Simulation summary

Crystal  Space group  System  experiment  Functional  Remark  Result
Al6VCrMn8  I4/mmm  -  -  DFT (PBEsol)  doubtful  magnetic moment 0.64 μB/atom
Ni1 P1 V6  P3, no. 143  -  -  PET-OMat-S (machine-learned potential)  -  shear modulus (Hill average) 96.37 GPa; Young's modulus (Hill average) 246.6 GPa; highest zone-centre vibration of the computed cell 327.7 cm⁻¹; energy relative to the Pm-3 order 5.456 meV/atom; Poisson's ratio (Hill average) 0.280; longitudinal speed of sound in a polycrystal 6.940 km/s
As3 Ba1  P2$_{1}$/c, no. 14  -  -  r2SCAN meta-GGA  -  volume 29.2 Å³/atom
Cl1 F4 N1 O1  I4cm, no. 108  -  -  PBEsol+D3(BJ)  -  theoretical smallest direct gap 1.710 eV
Sr2HgGe  Fm-3m  -  -  TASK  -  median energy of the optical transitions 1.063 eV
Fe4 Ni1 Pt3  Pmmm, no. 47  -  -  DFT (PBEsol)  -  bulk modulus 226 GPa
Nb3 Os1  P4/mmm, no. 123  -  Nb3 Os1 (Pm-3n): volume 16.93 Å³/atom (diffraction)  DFT (PBEsol)  -  volume 16.4 Å³/atom
Al6 Ba4 O12 S1  I$\bar{4}$3m, no. 217  -  -  HSE06 hybrid DFT  -  theoretical smallest direct gap 4.272 eV
WTeO6  Cmmm  -  -  r2SCAN meta-GGA  -  volume 14.6 Å³/atom
C$_{4}$H$_{10}$F$_{4}$SnS$_{2}$  P2$_{1}$/c, no. 14  -  -  rVV10  -  volume 10.6 Å³/atom
C3 Hf1 Ta2 V1  R3m, no. 160  -  -  PET-OMat-S (machine-learned potential)  -  formation energy -0.64 eV/atom
InGa4P2As3  Imm2  -  -  DFT (PBEsol)  -  hole mass (harmonic mean over directions) 0.312 m_e
As4 Ba3 Cu2 Mg2  P$\bar{3}$m1, no. 164  in the Ba$_{3}$Mg$_{2}$Cu$_{2}$Sb$_{4}$ lattice  -  r2SCAN meta-GGA  -  bulk modulus 23 GPa
Al11 Ti5  P4mm, no. 99  +3.6% strain along the [110] axis, no transverse cell relaxation  -  BEEF-vdW  -  theoretical band gap 0.00 eV
Nb2AlC MAX phase  P63/mmc  -  -  SevenNet-l3i5 (machine-learned potential)  -  formation energy -0.55 eV/atom
Ga2 Ge1 Rh2  P$\bar{3}$m1, no. 164  -  -  DFT (PBEsol)  doubtful: the average over energy may be far from the value at the Fermi level itself, and can even change the other way  density of states within about 0.2 eV of the Fermi level 0.526 states/eV per atom